Computed values

Q: What does r²SCAN give for MnSn2 in I4/mcm, no. 140?
A: The cell volume per atom is 21.5 Å3/atom.
Experiment gives MnSn2 (I4/mcm) a volume of 20.13 Å³/atom (diffraction).

Q: What does GGA-PBEsol give for WC-type ZrTe?
A: The average DOS within approximately ±0.2 eV of the Fermi level is 0.142 states/eV per atom, the arithmetic mean of the Voigt and Reuss shear moduli is 62.80 GPa, the E_VRH is 157.2 GPa, the elastic stiffness constant C11 is 144.4 GPa, the elastic stiffness constant C12 is 63.03 GPa and the elastic stiffness constant C13 is 89.39 GPa.